Computed values

triclinic rubrene (C₄₂H₂₈) (P1̄, #2) by r2SCANh → calculated energy gap 1.91 eV; vs observed: band gap 3.4 eV (upper end of the quoted range of measured gaps)
trigonal Sb₂AlNAs₂ (P3̄m1, #164) by DFT-PBEsol → atomic volume 18.7 Å³ per atom
monoclinic NbTaCu₂Al₄ (C2, #5) by MACE-MPA-0 (machine-learned potential) → lowest zone-center optical phonon frequency (negative if imaginary) 35.12 1/cm
orthorhombic Na₂CdBr₄ (Cmmm, #65) by DFT-PBEsol → bulk modulus B0 15 GPa
orthorhombic Sr₄SeTe₃ (Cmmm, #65), +1.2% [100] uniaxial strain by MVS (remark: doubtful) → electron band mass 0.37 m₀
tetragonal LaCoIn₆ (P4/mmm, #123) by HSE03 → atomic volume 24.2 Å³ per atom
rhombohedral Sn₂GeS₆ (R3̄, #148) by r2SCAN+rVV10 → calculated lowest direct bandgap 1.599 eV
scheelite-type YVO₄ (I4₁/a, #88) by DFT (r2SCAN) → ΔEf -3.31 eV atom⁻¹
orthorhombic PdSn₃P₄ (Pmm2, #25) by DFT (r2SCAN) → D(E) averaged from about 0.4 eV below to about 0.4 eV above EF 0.252 states/eV per atom, total-energy difference E − E(ordered I4̄2m) 55.23 meV/atom
trigonal LaIrSbO₆ (P312, #149) by TM → D(E) averaged from about 0.2 eV below to about 0.2 eV above EF 0.526 states/eV per atom, spin polarization near EF -92.92 %, largest on-site spin moment 0.641 μB
tetragonal HfPdAgAl (P4₂/mmc, #131) by MVS → D(E) averaged from about 0.4 eV below to about 0.4 eV above EF 0.369 states/eV per atom
tetragonal Ta₅V₂ (I4/mmm, #139) by PBEsol+DMFT → long-time d-shell moment in the paramagnet (maximum over sites) 0.452 μB, largest instantaneous d-shell magnetic moment 1.934 μB, mass enhancement m*/m 1.186
orthorhombic Ag₄Co (Ibam, #72), +1.5% [100] uniaxial strain by DFT-PBEsol → total magnetic moment per atom 0.32 μB per atom
triclinic PtCu₄Ni₂ (P1̄, #2) by SCAN+rVV10 → D(E) averaged from about 0.2 eV below to about 0.2 eV above EF 0.706 states/eV per atom
tetragonal CaPbMo₂O₈ (I4̄, #82) by DFT-PBEsol → electron band mass 2.03 m₀
hexagonal WMoN₂ (P6̄m2, #187) by PET-OMat-S (machine-learned potential) → bulk modulus B0 354 GPa